{"compound": "SC16 AlAs", "lab value": "AlAs (F-43m): formation enthalpy -27.8 kcal/mol (298 K)", "method": "SCAN", "energy of formation [eV per atom]": -0.43}
{"compound": "CdZnS2", "space_group": "P3m1", "system": "-2.4% uniaxial strain along [0001]", "method": "PBEsol", "remark": "without LO-TO splitting", "top optical phonon [cm⁻¹]": 333}
{"compound": "SnS2", "system": "sheet, +1% biaxial strain in its plane", "method": "PBE", "ionization potential [eV]": 6.88}
{"compound": "beta′-MoO₃", "space_group": "No. 14", "lab value": "a = 7.425 Å (neutron powder diffraction, on the paper's own axes); MoO3 (orthorhombic, Pnma): density 4.692 g/cm³", "method": "rVV10", "lattice constant a [Å]": 7.449, "lattice constant b [Å]": 7.461, "lattice constant c [Å]": 10.54, "density [g/cm³]": 4.475, "mean distance to the nearest neighbour [Å]": 1.775, "β of the conventional cell [°]": 133.2}
{"compound": "TaW2", "space_group": "I4/mmm", "method": "PET-OMat-S (machine-learned potential)", "energy of formation [eV per atom]": -0.11}
{"compound": "FeNiB₂", "space_group": "No. 38", "system": "uniaxial [010] strain of +2.4%, laterally clamped", "method": "LDA", "density of states within about 0.2 eV of the Fermi level [states/eV per atom]": 0.547, "mean Fermi velocity [10⁵ m/s]": 2.216, "spin polarisation near the Fermi level [%]": -15.60, "largest spin moment on one atom [μB]": 0.531, "energy relative to the unstrained cell [meV/atom]": 5.460, "uniaxial stress, positive in tension [GPa]": 9.196}
{"compound": "InGaNSb", "space_group": "No. 160", "method": "PET-OMat-S (machine-learned potential)", "remark": "without LO-TO splitting", "top optical phonon [cm⁻¹]": 506}
{"compound": "B2 LaAg", "method": "LDA", "remark": "without LO-TO splitting", "top optical phonon [cm⁻¹]": 107}
{"compound": "WNbS₂Se₂", "system": "ultrathin sheet", "method": "PBEsol", "density of states within about 0.2 eV of the Fermi level [states/eV per atom]": 0.597}
{"compound": "cubic BaZrO3", "space_group": "Pm-3m", "system": "started as Pm-3m", "lab value": "band gap 5.0 eV (perovskite, powder, optical spectroscopy)", "method": "HSE06@PBE", "computed band gap [eV]": 4.97}
{"compound": "GeHf₂N₄", "space_group": "No. 11", "method": "AM05", "remark": "doubtful", "hole mass (harmonic mean over directions) [m_e]": 1.306}
{"compound": "CsMnI₃", "space_group": "No. 194", "lab value": "ordered moment 3.7 μB (for Mn, at a low temperature, by neutron scattering)", "method": "r2SCAN+rVV10", "largest spin moment on one atom [μB]": 4.453}
{"compound": "Ti₂Ga₂SnGe", "space_group": "No. 99", "method": "PBEsol", "lattice constant a [Å]": 4.035, "lattice constant c [Å]": 6.483, "density [g/cm³]": 6.711, "mean distance to the nearest neighbour [Å]": 2.648, "shortest distance from Ti to its first shell of neighbours [Å]": 2.729, "longest distance from Ti to its first shell of neighbours [Å]": 2.871}
{"compound": "bcc Fe", "lab value": "shear modulus 82 GPa (α, 293 K), Young's modulus 207 GPa (ingot iron), C11 237 GPa (α, bcc, single crystal, 298 K)", "method": "LDA", "density of states within about 0.2 eV of the Fermi level [states/eV per atom]": 0.953, "mean Fermi velocity [10⁵ m/s]": 4.310, "spin polarisation near the Fermi level [%]": 39.55, "shear modulus (Hill average) [GPa]": 120.0, "Young's modulus (Hill average) [GPa]": 311.2, "elastic constant C11 [GPa]": 367.8}
{"compound": "HfSnS₂Se₂", "system": "ultrathin sheet", "method": "HSE03", "computed smallest direct gap [eV]": 1.509}
{"compound": "TaSSe", "space_group": "No. 187", "method": "PBE+D3(BJ)", "density [g/cm³]": 8.026, "mean distance to the nearest neighbour [Å]": 2.533, "lattice constant a [Å]": 3.361, "lattice constant c [Å]": 12.35, "mean distance from the Ta site to its 6 nearest neighbours [Å]": 2.533}
{"compound": "GeSi₂N₄", "space_group": "No. 9", "system": "-1% biaxial strain parallel to (001)", "method": "PBE", "energy relative to the unstrained cell [meV/atom]": 3.353, "mean in-plane stress, positive in tension [GPa]": -5.075}
{"compound": "cubic LaAlO₃", "space_group": "No. 221", "system": "-0.8% biaxial strain parallel to (001)", "lab value": "unstrained LaAlO3 (Pm-3m): volume 11.08 Å³/atom (diffraction)", "method": "PET-MAD-S 1.6 (machine-learned potential)", "volume [Å³ per atom]": 10.7}
{"compound": "Be₂C", "space_group": "No. 225", "system": "-2.25% [111] uniaxial strain", "method": "WC", "hole mass (harmonic mean over directions) [m_e]": 0.311}
{"compound": "yellow TlI", "lab value": "band gap 2.79 eV", "method": "HSE06@PBE", "computed smallest direct gap [eV]": 2.530}
{"compound": "WSSe", "space_group": "No. 187", "method": "rev-vdW-DF2", "bulk modulus [GPa]": 55}
{"compound": "NiAs-type MgTe", "space_group": "P63/mmc", "system": "+2% biaxial strain in the (10-10) plane", "lab value": "unstrained MgTe (β, wurtzite, P63mc): static permittivity 6.1", "method": "revPBE", "static permittivity": 25.3}
{"compound": "24R-SiC", "space_group": "No. 160", "system": "+0.8% biaxial strain parallel to (10-10)", "method": "PET-MAD-S 1.6 (machine-learned potential)", "energy relative to the unstrained cell [meV/atom]": 1.953, "mean in-plane stress, positive in tension [GPa]": 3.841}
{"compound": "IrRuCl₆", "system": "ultrathin sheet, uniaxial ε = -1% along the shortest lattice translation", "method": "PBE", "work function [eV]": 5.87}
{"compound": "CSi₂", "space_group": "No. 156", "method": "PBEsol", "volume [Å³ per atom]": 12.6}
{"compound": "hcp Pt", "system": "+3% biaxial strain parallel to (0001)", "method": "PBE", "density of states within about 0.2 eV of the Fermi level [states/eV per atom]": 2.389, "mean Fermi velocity [10⁵ m/s]": 2.819, "mean in-plane stress, positive in tension [GPa]": 7.604}
{"compound": "SrSc₂HfO₆", "space_group": "No. 44", "system": "+0.75% biaxial strain parallel to (001)", "method": "PBEsol", "hole mass (harmonic mean over directions) [m_e]": 1.218, "energy relative to the unstrained cell [meV/atom]": 0.937, "mean in-plane stress, positive in tension [GPa]": 1.619}
{"compound": "CrFeAl₂Ge₂", "space_group": "No. 115", "system": "+1% biaxial strain parallel to (100)", "method": "PET-OMat-S (machine-learned potential)", "energy relative to the unstrained cell [meV/atom]": 2.272, "mean in-plane stress, positive in tension [GPa]": 2.336}
{"compound": "CaMn₉Si₂", "space_group": "No. 141", "method": "PBE", "lattice constant a [Å]": 9.794, "lattice constant c [Å]": 6.332}
{"compound": "NbRuCo", "space_group": "Imma", "method": "PET-OMat-S (machine-learned potential)", "lowest optical phonon at the zone centre (negative if imaginary) [cm⁻¹]": -72.43}
{"compound": "W₂NbMoGe₂Si₆", "space_group": "No. 6", "method": "PBE", "density of states within about 0.4 eV of the Fermi level [states/eV per atom]": 0.233}
{"compound": "ScAlO3 perovskite", "space_group": "Pnma", "system": "+3% uniaxial strain along [001], other dimensions held", "method": "PBEsol", "uniaxial stress, positive in tension [GPa]": 11.14}